LDA+U predicts that KLiMnO2 (C2/m, monoclinic) (magnetic moments reversed on every other (010) plane) has a maximum spin magnetic moment on a single atom of 4.438 μB. PBEsol predicts that ZrO2 (zirconium dioxide) (Pnma, orthorhombic) (at 3 GPa) has a calculated minimum vertical band gap of 4.306 eV. In experiments on ZrO2 (monoclinic, P21/c) at ambient pressure, the smallest direct gap is 5.3 eV (electron energy loss spectroscopy). PBEsol predicts that Ni2Co3Ru5 (Amm2, orthorhombic) (Amm2 chemical order, 30% hetero-pairs) has a calculated band gap of 0.00 eV. rev-vdW-DF2 gives AlSe2 (Pa-3) a cell volume per atom of 20.1 A^3/atom. MACE-MPA-0 (machine-learned potential) gives Pb2Cu2CoO2S2 (I4/mmm, tetragonal) (remark: doubtful: it relaxed to a cell whose proportions differ from the given one's by over 8%; without LO-TO splitting) a highest-frequency Γ mode without LO–TO splitting of 414 1/cm. PBEsol+DMFT predicts that VPt2SSe5 (P3m1, trigonal) has a maximum long-time d-shell magnetic moment in the paramagnetic phase of 1.640 μB, a largest instantaneous d-shell magnetic moment of 2.243 μB and a quasi-particle mass in units of the bare band mass of 2.682. SevenNet-0 (machine-learned potential) predicts that CsNaBi2Ti4O12 (Amm2, orthorhombic) has a heat of formation of -2.44 eV/atom. HSE06 predicts that WNb10 (C2/m) has a cell volume per atom of 17.6 A^3/atom. LDA predicts that GePb10C3 (R3m, rhombohedral) (remark: doubtful: it includes the strain energy of another functional's geometry) has a heat of formation of 0.93 eV/atom. mBJ gives Mg4SSe2Te (Ama2, orthorhombic) an electron effective mass of 0.31 m_0. LDA gives Cd4SnSiO8 (P2/m) a calculated minimum vertical band gap of 0.711 eV. PBEsol gives Sn2Cd3Se2Te3 (R-3m, rhombohedral) (at the lattice parameters of Sn2Ge3Se2Te3) a DOS near EF (about ±0.2 eV) of 0.218 states/eV per atom.